DFT results

r2SCAN run on PrZnGa in P6₃/mmc, (0001) surface finished: surface energy = 1.2 J/m2
a photodiode's simulation (drift-diffusion, with HSE06's gap and carriers and r²SCAN+rVV10's spectrum) run on KLiS in P4/nmm finished: product of 3 dB bandwidth and QE = 0.00 GHz, photodiode quantum efficiency (QE) at 850 nm = 0.00 %
r2SCAN run on LuAlO3 in Pnma finished: atomic volume = 10 Å^3/atom
r²SCAN+rVV10 run on Ga₄GeS₄ in Pa-3 finished: B_0 = 48 GPa
r2SCAN run on ScZrSn in P6₃/mmc finished: modulus of rigidity (G) = 49 GPa, modulus of elasticity = 124 GPa
PBEsol run on ScZrTcRu in F-43m finished: B_0 = 173 GPa
r²SCAN+rVV10 run on CdZnGe₂P₄ in I-4 finished: atomic volume = 21 Å^3/atom
G0W0 from r²SCAN run on GeSb₃S₆ in R3 finished: band narrowing at E_F from r2SCAN to G0W0 = -12 %, width of the occupied bands in r²SCAN-based single-shot GW = 5.49 eV, quasiparticle renormalization factor Z at E_F from G₀W₀ on top of r²SCAN = 0.638
r2SCAN run on Li₃La₂Ni₂ in Cmmm finished: magnetization M = 0.0 μB/atom
r2SCAN run on Ni4BeZn3 in P4/mmm, (110) surface, no spin finished: surface energy = 2.0 J/m2
MPB, on r²SCAN with the gap of HSE06 run on orthorhombic MgSiN2 in Pna21 finished: min. pitch of two adjacent waveguides operating at 1310 nm = 2228 nm
r2SCAN run on In₃AlBi₄ in P-43m finished: magnetization M = 0.0 μB/atom
r2SCAN run on Mg₄MnB₁₀ in P6/mmm finished: atomic volume = 9 Å^3/atom
r²SCAN+rVV10 run on orthorhombic yttrium indium oxide finished: atomic volume = 13 Å^3/atom [expt.: YInO3 (P63cm): volume = 13.86 Å³/atom (diffraction)]
HSE06 run on InGeSe in R-3m, carriers: holes finished: smallest eigenvalue of the HSE06 hole effective mass tensor = 0.16 m_0, HSE06 hole effective mass along the heaviest direction = 2.05 m_0, assured valence-band density of states effective mass at the HSE06 level = 0.83 m_0, valence-band N_v*K* at the HSE06 level = 2.8, assured valence-band Fermi surface complexity factor N_v*K* from HSE06 = 2.8, HSE06 minimum direct VB1–VB2 splitting near the VBM = 0.08 eV
r2SCAN run on CoNiPt₂ in P4/mmm finished: atomic volume = 13 Å^3/atom
r²SCAN with independent particles and G0W0's gap, at long wavelengths run on Ga₃AlN₄ in Pm finished: Δn(ω→0) in the IPA = 0.025, static refractive index in the independent-particle approximation = 2.13
r²SCAN, harmonic run on LaTh3N4 in Cmmm, element: Th finished: min ω_opt(Γ) (r2SCAN, < 0 if imaginary) = 84 cm^-1, max. phonon frequency at q = 0 (r2SCAN, without NAC) = 405 cm^-1, lowest r2SCAN phonon frequency at zone-boundary points q = G/2 (negative if imaginary) = 64 cm^-1, largest imaginary phonon frequency (r2SCAN, given as negative, 0 if none) = 0 cm^-1, ω_max (r2SCAN) = 427 cm^-1, mean vibrational frequency from the r²SCAN functional = 215 cm^-1
r2SCAN run on Sc₅Pt₄Hg in P4/mmm finished: B_0 = 130 GPa
r²SCAN+DMFT at 600 K with a fixed double counting run on Fe13Si3 in Pm-3m finished: relative change in ρ at one-tenth of the assumed scattering rate = 3 %, DMFT power factor in the paramagnetic state at 600 K = 1.6 μW/(cm K²), κ_e(600 K) from paramagnetic DMFT = 9.5 W/(m K)
r²SCAN+rVV10 run on MgBe2N2 in I4/mcm finished: formation energy from the elements = -1.0 eV atom⁻¹
r2SCAN run on TiNbAlC in P-3m1 finished: hyperbolic window width ΔE = 0.01 eV, CIE 1976 a,b chroma = 5, L* = 72.1, a* = 5, color coordinate b* = -2, lowest plasma energy E_p over electric-field directions = 1.28 eV
r2SCAN run on Tb₂AlGe₃ in Pnma finished: atomic volume = 21 Å^3/atom
r²SCAN+DMFT at 600 K with no U on the anions and a fixed double counting run on NaFe4Sb12 in Im-3 finished: daylight transmittance of a 10 nm film of the metal from dynamical mean-field theory = 13 %, paramagnetic gap from the DMFT optics calculation = 0.0 eV, DMFT optical spectral weight below 0.5 eV relative to band theory = 72 %, DMFT absorption coefficient at 5000 nm = 17.7 per μm, reflectivity at 5000 nm (DMFT) = 76 %, solar-weighted absorptance of a smooth, flat surface from dynamical mean-field theory = 45.3 % [expt.: band gap = 0 eV (a metal, no gap)]
r2SCAN run on Tl2Cu2HfS4 in C2/m finished: formation energy from the elements = -0.9 eV atom⁻¹
r²SCAN with the coupling to phonons run on Ti₂Ge₃Si in C222₁ finished: r2SCAN electronic specific heat coefficient γ, including any spin-orbit correction = 6.11 mJ/(mol K²)
r2SCAN run on Ni₄Sn in Imma, (100) surface finished: E_vac − E_F = 4.7 eV
the Boltzmann equation for a metal (on r²SCAN's electron-phonon coupling, with PBEsol's spin-orbit correction) run on W in Im-3m, spin-orbit: if heavy finished: r2SCAN electron-phonon resistivity at 300 K, SOC-corrected where applicable = 5.19 uOhm cm, r2SCAN electron-phonon resistivity at 300 K in the lowest-resistivity direction, including any SOC correction = 5.19 uOhm cm, ρ_max/ρ_min over directions (r2SCAN, SOC-corrected where applicable) = 1.00, electron MFP at 300 K = 22.0 nm, τ_Drude (300 K, r2SCAN, SOC-corrected where applicable) = 20.6 fs, electrical resistivity of a square nanowire 8 nm wide at 300 K (r2SCAN, with any SOC correction) = 19.9 uOhm cm
LDA run on Pt₂Te₃ in R-3m, (0001) surface finished: E_vac − E_F = 4.7 eV
r²SCAN+rVV10 run on Ba2GeTe2S2 in P21/m finished: magnetization M = 0.0 μB/atom
r2SCAN run on Fe₈Co₂Ga in C2/m, (601) surface finished: E_vac − E_F = 4.8 eV
r²SCAN+rVV10 run on AlZr₆N₄ in Cmcm finished: B_0 = 193 GPa